Simulation summary

Ru-Ga compound Ru₂Ga₃ (I4/mmm) by MACE-MPA-0 (machine-learned potential) → volume 14.2 A^3/atom
Ba-Al-Cd compound BaAl₂Cd₂ (I4/mmm) by DFT-LDA → volume 24.0 A^3/atom
Ru4NiPt3P4 (P-43m) by DFT (PBEsol) → volume 13.9 A^3/atom
magnesium titanium oxide (MgTiO₃) (C2/m) by DFT (r2SCAN) → volume 11.5 A^3/atom [observed: MgTiO3 (R-3): volume 10.25 Å³/atom (diffraction)]
yttrium indium selenide (YInSe₃) (R3c) by DFT-LDA → volume 26.2 A^3/atom
Ga₂Mg₂Se₃Te₂ (P3̄m1) by r²SCAN+D3(BJ) → volume 25.7 A^3/atom
Ca-La-Pd-Zn compound CaLaPdZn₂ (Imm2), +2.4% (100) biaxial strain by r²SCAN+SOC → volume 23.1 A^3/atom
Ba-Pt-Al-In compound BaPtAlIn (Cm) by PET-OMat-S (machine-learned potential) → volume 27.3 A^3/atom
NiYScSiO6 (R3) by DFT (r2SCAN) → volume 10.0 A^3/atom
Rb2NaInI4 (P2/m) by vdW-DF2 → volume 47.1 A^3/atom
cadmium mercury zinc sulfide (CdHg₄Zn₃S₈) (R3m) by hybrid DFT (HSE06) → volume 23.6 A^3/atom
AgAlSiS4 (I-4) by DFT (PBEsol) → volume 20.6 A^3/atom
Pd-Ni-Pt compound Pd₈NiPt (Cmmm) by PET-OMat-S (machine-learned potential) → volume 14.9 A^3/atom
Ga₂SrB₂N (I4/mmm) by DFT (r2SCAN) → volume 13.5 A^3/atom
magnesium cadmium zinc sulfide (Mg₂CdZnS₄) (I4̄2m) by PET-OMAD-S (machine-learned potential) → volume 22.2 A^3/atom
ZrAg5Sb (P4/mmm) by DFT (PBEsol) → volume 19.9 A^3/atom
Ag4CdN2 (R-3m) by DFT (PBEsol) → volume 16.3 A^3/atom
AsPO₄ (Cmcm) by MACE-MPA-0 (machine-learned potential) (remark: doubtful: it relaxed to a cell whose proportions differ from the given one's by over 8%) → volume 16.5 A^3/atom [observed: AsPO4 (Pnma): volume 12.71 Å³/atom (diffraction)]
YCu3B2 (P6/mmm) by DFT (PBEsol) → volume 11.7 A^3/atom
titanium tantalum molybdenum carbide (Ti₂TaMoC₄) (P2/m) by DFT (r2SCAN) → volume 10.4 A^3/atom
Ga₄In₂NP₄As (P1), +1% (100) biaxial strain by r²SCAN+rVV10 → volume 20.6 A^3/atom
calcium scandium tantalum oxide (Ca₂ScTaO₆) (P4/mmm) by hybrid DFT (HSE06) → volume 12.9 A^3/atom
ordered PbSi₀.₅Ge₁.₅ (P3m1) by HSE03 → volume 28.2 A^3/atom
SnGe₂Sb₂Te₆ (R3m), at p = 4 GPa by rVV10 → volume 29.6 A^3/atom